Task: estimate the DFT (r2SCAN) result for Pd3Pt4Sb [I4/mmm].
Answer: modulus of rigidity (G) 41.2 GPa, Young's modulus of elasticity 116 GPa, Poisson ratio (ν) 0.41, crystal density 16.1 g cm⁻³, hydrostatic bulk modulus 210 GPa and universal elastic anisotropy index 1.5

Q: What does DFT (r2SCAN) give for HfAuZn₁₁ [C2/m, #12]?
A: The modulus of rigidity (G) is 57.5 GPa, the Young's modulus of elasticity is 148 GPa, the Poisson ratio (ν) is 0.28, the crystal density is 9.39 g cm⁻³, the hydrostatic bulk modulus is 113 GPa and the universal elastic anisotropy index is 0.25.

Q: What does DFT (r2SCAN) give for MgScAlO₄ [Imma, #74]?
A: The modulus of rigidity (G) is 107 GPa, the Young's modulus of elasticity is 270 GPa, the Poisson ratio (ν) is 0.26, the crystal density is 3.62 g cm⁻³, the hydrostatic bulk modulus is 187 GPa and the universal elastic anisotropy index is 0.13.
In experiments on MgScAlO4 (rhombohedral YbFe2O4-type layered, R-3m), the bulk modulus is 143 GPa (300 K, high-pressure synchrotron powder XRD).

Q: What does DFT (r2SCAN) give for TiMnRuGa [F4̄3m, #216]?
A: The modulus of rigidity (G) is 52.5 GPa, the Young's modulus of elasticity is 141 GPa, the Poisson ratio (ν) is 0.34, the crystal density is 8.11 g cm⁻³, the hydrostatic bulk modulus is 146 GPa and the universal elastic anisotropy index is 6.2.